DFT results

BaCd2P2 (P-3m1), +1.6% biaxial strain in the (0001) plane; GW (G0W0 from PBE); computed band gap 1.0 eV; vs experiment: unstrained BaCd2P2 (P-3m1): band gap = 1.46 eV (powder, photoluminescence)
NbWCN (Pmma, No. 51); PBEsol; volume 10 Å³ per atom
Ge2SbAuTe5 (P3m1), +1% biaxial strain in the (0001) plane; rev-vdW-DF2; strain normal to the (0001) plane -1.179 %
RbLaS2 (R-3m, No. 166), -2% biaxial strain in the (0001) plane; PET-OMat-S (machine-learned potential); volume 30 Å³ per atom; vs experiment: unstrained RbLaS2 (R-3m): volume = 30.54 Å³/atom (293 K, diffraction)
ordered Mo0.75W0.25Te2, isolated sheet; PBE; density of states within about 0.2 eV of the Fermi level 0.199 states/eV per atom
Cs3CoBr5 (I4/mcm, No. 140), +1% biaxial strain in the (001) plane; PBE; lattice constant a 9.992 Å; lattice constant c 15.14 Å; density 3.766 g/cm³; mean distance to the nearest neighbour 2.982 Å; shortest distance from Co to its first shell of neighbours 2.400 Å; longest distance from Co to its first shell of neighbours 2.400 Å; vs experiment: unstrained Cs3CoBr5 (tetragonal, Cs3CoCl5 type, I4/mcm): a = 9.619, c = 15.163 Å
InAgO (Cmme, No. 67); PBE (remark: doubtful: it relaxed to a cell whose proportions differ from the given one's by over 8%); density of states within about 0.4 eV of the Fermi level 0.129 states/eV per atom
CdZnS2 (P3m1), -1% uniaxial strain along [0001]; Stillinger-Weber (force field); energy relative to the unstrained cell 0.787 meV/atom; uniaxial stress, positive in tension -1.131 GPa
Y2GeSiO7 (Cm), -1.5% uniaxial strain along [001]; PBE; volume 14 Å³ per atom
ordered Hf0.5Zr0.5SiO4 (I-4m2, No. 119), +2.4% uniaxial strain along [100], other dimensions held; PBE; energy relative to the unstrained cell 6.730 meV/atom; uniaxial stress, positive in tension 8.226 GPa
BaCaTiNbO6 (P4mm), at 10 GPa; PBE; lattice constant a 3.954 Å; lattice constant c 7.892 Å; density 5.575 g/cm³; mean distance to the nearest neighbour 2.102 Å; shortest distance from Ba to its first shell of neighbours 2.796 Å; longest distance from Ba to its first shell of neighbours 2.884 Å
IrWO5 (Amm2, No. 38); MACE-MPA-0 (machine-learned potential) (remark: without LO-TO splitting); highest zone-center phonon 805 cm⁻¹
TiWO5 (Pm), -1.2% uniaxial strain along [001]; PBEsol; computed smallest direct gap 1.466 eV
In4GaP3Sb2 (R3m), -1.5% biaxial strain in the (11-20) plane; WC; energy relative to the unstrained cell 3.917 meV/atom; mean in-plane stress, positive in tension -1.510 GPa
ordered TiGeSe0.5S0.5 (P4mm, No. 99); PET-OMAD-S (machine-learned potential) (remark: without LO-TO splitting); highest zone-center phonon 318 cm⁻¹
ordered In0.75Ga0.25Te (Cmmm, No. 65); PBEsol; lattice constant a 8.554 Å; lattice constant b 12.16 Å; lattice constant c 4.319 Å; density 6.837 g/cm³; mean distance to the nearest neighbour 3.019 Å
AgCu2Al (R3m), at 1.5 GPa; PET-OMAD-S (machine-learned potential); volume 13 Å³ per atom
titanium(IV) oxide (P6_422, No. 181); PBEsol; lowest optical phonon at the zone centre (negative if imaginary) 11.87 cm⁻¹; mean electronic relative permittivity 3.663; long-wavelength refractive index (mean over directions) 1.914; birefringence (extraordinary less ordinary index) 0.036; vs experiment: TiO2 (anatase, I41/amd): refractive index = 2.554 (at 589 nm); TiO2 (rutile, P42/mnm): electronic permittivity = 7.37 (weighted mean over directions), size of the birefringence = 0.287 (at 589 nm)
caesium hexafluorobismuthate (R-3, No. 148); r²SCAN; volume 19 Å³ per atom; vs experiment: volume = 18.78 Å³/atom (diffraction)
ZrSi5N8 (Pm, No. 6), -2.4% biaxial strain in the (100) plane; GFN1-xTB (tight binding); computed band gap 1.5 eV
BiNbSe4, isolated sheet, +1.5% uniaxial strain in its plane, at right angles to a shortest lattice vector, other dimensions held; PBE; work function 5.8 eV
Pb2NBr (R-3m, No. 166); PET-MAD-S 1.6 (machine-learned potential); shear modulus (Hill average) 20.82 GPa; Young's modulus (Hill average) 55.56 GPa; elastic constant C11 76.96 GPa; elastic constant C12 44.95 GPa; elastic constant C13 39.30 GPa; elastic constant C33 104.3 GPa
PtNi3Ge2Si2 (Pm, No. 6); PBE; density of states within about 0.2 eV of the Fermi level 0.306 states/eV per atom
BaSnRu2O6 (Imm2, No. 44); PBE; density of states within about 0.2 eV of the Fermi level 0.636 states/eV per atom; spin polarisation near the Fermi level -17.39 %; largest spin moment on one atom 0.610 μB
PtPdSi2 (Pmc2_1, No. 26), +2% uniaxial strain along [001], other dimensions held; PBEsol; density of states within about 0.2 eV of the Fermi level 0.245 states/eV per atom; energy relative to the unstrained cell 4.800 meV/atom; uniaxial stress, positive in tension 5.288 GPa
ordered SnGe0.5Si1.5N4 (Pm, No. 6), -3% biaxial strain in the (001) plane; HSE06@PBE; computed band gap 3.3 eV
BaCu2PBr (I4mm, No. 107), +2% biaxial strain in the (001) plane; PBE; volume 26 Å³ per atom
Sr2RuSnO6 (I4/m, No. 87), +0.8% uniaxial strain along [001]; SevenNet-0 (machine-learned potential); energy relative to the unstrained cell 0.443 meV/atom; uniaxial stress, positive in tension 1.314 GPa
ordered SnS0.5Se0.5 (P2_1/c, No. 14); PBEsol; density 5.870 g/cm³; mean distance to the nearest neighbour 2.670 Å; lattice constant a 5.919 Å; lattice constant b 11.29 Å; lattice constant c 5.909 Å; β of the conventional cell 92.95 °
face-centered tetragonal indium metal; PBEsol; bulk modulus 45 GPa; vs experiment: bulk modulus = 41.1 GPa (fct)
Ruddlesden–Popper Li2La2Ti3O10, at 12 GPa; PBEsol; electron effective mass 0.57 electron masses
LaAlTe3 (P3m1, No. 156); PBE+D3(BJ); lattice constant a 4.375 Å; lattice constant c 10.48 Å; density 5.246 g/cm³; mean distance to the nearest neighbour 2.814 Å